Calculated properties

Formula & Symmetry & Functional & Remark & Result & expt. \\
\hline
PdAlCrO₆ & #102 & r2SCAN meta-GGA & may be too low, without LO-TO splitting & maximum phonon frequency 776 1/cm & - \\
stannite Cu2ZnGeS4 & I-42m & r2SCAN meta-GGA & - & maximum phonon frequency 392 1/cm; ωLO,max at Γ 386 1/cm; phonon band centre 213 1/cm; equivalent Debye temperature for the first phonon frequency moment 408 K; largest gap in the phonon spectrum 71 1/cm; zero-point energy 39.5 meV/atom & Debye temperature = 340 K (polycrystal, from elastic constants, from ultrasonic pulse-echo speeds of sound) \\